First-principles data

At the MACE-MPA-0 (machine-learned potential) level, Al$_{3}$Mn$_{2}$V (P4/mmm) shows a volume of 13.6 Å³/atom.
According to HSE06, Ga$_{3}$Hf$_{2}$N$_{3}$Zr$_{4}$ (P1) has a volume of 15.8 Å³/atom.
When Li (Im-3m) is measured, the volume is 21.63 Å³/atom (293 K, diffraction). According to PBEsol, body-centered cubic Li has a volume of 20.2 Å³/atom.
As measured, Ni3Sn (Fm-3m) has a volume of 13.37 Å³/atom (diffraction). According to WC, Ni$_{3}$Sn (I4/mmm) has a volume of 12.7 Å³/atom.
At the r2SCAN+rVV10 level, Al$_{5}$CoY (P4/mmm) (uniaxial strain ∥ [100]: +3%) shows a volume of 17.3 Å³/atom.
At the vdW-DF-cx level, Al$_{6}$CaPd (P4/mmm) shows a volume of 19.2 Å³/atom.
At the r2SCAN+SOC level, AlGaInSc (Pmmm) shows a volume of 18.8 Å³/atom.
At the PET-OMAD-S (machine-learned potential) level, P$_{2}$ScY$_{2}$Zr (Immm) (-1.6% equibiaxial strain in (001)) shows a volume of 19.6 Å³/atom.
At the SevenNet-l3i5 (machine-learned potential) level, YRuPO (P4/nmm) shows a volume of 16.1 Å³/atom.
According to HSE06, Rh$_{10}$ScZr (C2/m) has a volume of 14.4 Å³/atom.
At the HSE06 level, CrPt2 (Immm) (remark: not the ground state; doubtful) shows a volume of 13.8 Å³/atom.
At the PBEsol level, CoGe$_{2}$Ir (Pmn2$_{1}$) shows a volume of 14.2 Å³/atom.
Measurements on Ti2N (P42/mnm) find a volume of 12.37 Å³/atom (diffraction). According to HSE06, ε-Ti2N (P42/mnm) has a volume of 12.1 Å³/atom.
At the SCAN level, TaW (Cmmm) shows a volume of 16.4 Å³/atom.
At the PBEsol level, ordered In$_{0.4}$Al$_{0.6}$P$_{0.4}$Sb$_{0.6}$ (R3m) shows a volume of 27.5 Å³/atom.
At the PBEsol level, ordered Hf$_{0.5}$Zr$_{0.5}$GeAs (P4mm) shows a volume of 18.2 Å³/atom.
At the SCAN+rVV10 level, AlBN$_{2}$ (Cm) (+0.5% equibiaxial strain in (010)) shows a volume of 8.7 Å³/atom.
According to WC, La$_{3}$MgO (Pm$\bar{3}$m) has a volume of 25.9 Å³/atom.
According to r2SCAN, CGe$_{2}$Sn (Pmm2) has a volume of 19.1 Å³/atom.
According to PBEsol, CsKRb2Mg4P4 (I4mm) (+1% biaxial strain in the (100) plane) has a volume of 26.8 Å³/atom.
According to WC, Cl$_{5}$F$_{3}$Pd$_{2}$ (Cm) (-3.6% equibiaxial strain in (001)) has a volume of 18.1 Å³/atom.
At the r2SCAN level, KNaTeBr2Cl4 (C2) shows a volume of 32.9 Å³/atom.
At the r2SCAN level, In2AlP2Sb (P3m1) shows a volume of 26.9 Å³/atom.
At the r2SCAN+rVV10 level, Fe$_{2}$Ti$_{3}$Zn (P4/mmm) (at p = 2.5 GPa) shows a volume of 13.2 Å³/atom.